When a (001) film of CsI (about 8 Å thick, with Tl for the outermost Cs) is calculated with DFT-PBEsol, the calculated energy gap is 2.99 eV. When an ultrathin sheet of BiSbSeTe2 in #10 (2-layer-thick film) is calculated with optB88-vdW, the effective mass of electrons is 0.09 m_e. We ran DFT-PBE on the (010) surface of Sc3InAlN5 in Imm2 (6.8 Å film) and found that its calculated energy gap is 1.22 eV. When GaAlO3 in #1 is calculated with DFT-PBE, the calculated widest DOS gap near the Fermi level EF is 3.163 eV and the calculated energy gap between occupied and unoccupied states is 3.163 eV. As measured, GaAlO3 (alloy, R-3c) has a band gap of 6.45 eV (film, XPS energy-loss onset).